Calculated properties

[PBEsol] ordered Ta₀.₅Nb₀.₅N (P3m1, #156): DOS near E_F (about ±0.2 eV) = 0.248 states/eV per atom, mean magnitude of the group velocity on the Fermi surface = 3.262 10⁵ m/s
[HSE06] hexagonal diamond Si (P63/mmc), +2.4% uniaxial strain along [0001], other dimensions held: calculated direct gap E_g,dir = 1.900 eV [observed: unstrained Si (phase not stated): smallest direct gap 3.4 eV (4.2 K, at the Γ point)]
[HSEsol] Mn₂Ta₂O₇ (Fd-3m, #227) (remark: not the ground state): maximum local spin moment = 4.627 μ_B
[GW (G0W0@PBE)] ordered MoSe₀.₅Te₁.₅ (P3m1, #156), under an applied pressure of 4 GPa (remark: doubtful: the step to a band edge, which was taken from another method's bands, may not hold here): calculated direct gap E_g,dir = 1.121 eV
[r2SCAN] VMoO₅ (P4/n, #85), +2.4% equibiaxial strain in (001): maximum local spin moment = 0.947 μ_B [observed: unstrained VMoO5 (P4/n): ordered moment 0.41 μB (for V, 2 K, neutron powder diffraction)]
[mBJ] BaNCSCl (P21/m) (remark: doubtful): harmonic mean of the directional hole effective masses = 3.617 mₑ
[PBEsol] Fe6PtCo (P4/mmm): D_calc = 10.38 g/cm³, mean nearest-neighbor separation = 2.461 Å, a = 4.045 Å, c-axis lattice parameter = 5.760 Å, mean Co-site bond distance (CN = 8) = 2.438 Å
[MACE-MPA-0 (machine-learned potential)] Ga6N5P (Cm), +4.5% uniaxial strain along [010], other dimensions held: strain-induced change in total energy = 15.77 meV atom⁻¹, uniaxial stress (+ tensile, − compressive) = 8.180 GPa
[PBE+U] NaMn₃O₂F₆ (P2₁/c, #14): cell volume per atom = 12 Å^3/atom
[PET-MAD-S 1.6 (machine-learned potential)] TiSiO4 (Cmmm), +3% biaxial strain in the (001) plane: cell volume per atom = 9 Å^3/atom
[PBEsol] BaPbTi₂O₆ (Amm2, #38), -1.6% [001] uniaxial strain: calculated direct gap E_g,dir = 2.294 eV
[HSE06] BiInGa₂O₆ (R3, #146): calculated direct gap E_g,dir = 3.645 eV
[PET-MAD-S 1.6 (machine-learned potential)] beta-Sn₃N₄: compression modulus = 116 GPa [observed: Sn3N4 (Fd-3m): bulk modulus 158 GPa (powder, high-pressure X-ray diffraction in argon)]
[PBE] WTiO4 (I-4m2), +1% biaxial strain in the (001) plane: a = 3.970 Å, c-axis lattice parameter = 8.670 Å, D_calc = 7.189 g/cm³, mean nearest-neighbor separation = 1.987 Å, shortest W–X distance (X in the first shell) = 1.986 Å, longest W–X distance (X = first-shell neighbor) = 2.045 Å
[LDA] Sr₂RuNbO₆ (P4/mmm, #123), under an applied pressure of 4.5 GPa (remark: doubtful): DOS near E_F (about ±0.2 eV) = 0.296 states/eV per atom, spin polarisation of the electronic states near the Fermi level = -0.52 %, maximum local spin moment = 0.539 μ_B
[PBE] MnTe2 (Pa-3): cell volume per atom = 25 Å^3/atom [observed: volume 27.89 Å³/atom (diffraction)]
[vdW-DF-cx] HfSiC₂ (P6₃mc, #186): harmonic mean of the directional hole effective masses = 0.415 mₑ
[r2SCAN] Ag2CuAl2 (Immm), +1% biaxial strain in the (001) plane, other dimensions held: DOS near E_F (about ±0.2 eV) = 0.289 states/eV per atom
[PBE+U] EuZn2GaGe (P4/nmm): calculated gap between occupied and unoccupied bands at the sampled k-points (may overestimate the band gap, reported as 0 below 0.1 eV) = 0.00 eV
[PBE] simple cubic Ge (Pm-3m): cell volume per atom = 20 Å^3/atom [observed: Ge (Fd-3m): volume 22.63 Å³/atom (298 K, diffraction)]
[r²SCAN+D3(BJ)] NbW₂MoS₅Te₃ (Pm, #6): a = 5.762 Å, cell length b = 3.278 Å, c-axis lattice parameter = 13.32 Å, D_calc = 7.257 g/cm³, mean nearest-neighbor separation = 2.495 Å, β angle of the conventional unit cell = 90.16 deg
[GFN1-xTB (tight binding)] SiGe (P21/m), -1% biaxial strain in the (001) plane: calculated direct gap E_g,dir = 0.284 eV
[SevenNet-l3i5 (machine-learned potential)] Mn₃NiZn₄ (Cmmm, #65): compression modulus = 125 GPa
[PBEsol] NiW₂ (Fm-3m, #225): ΔE_f = 0.8 eV per atom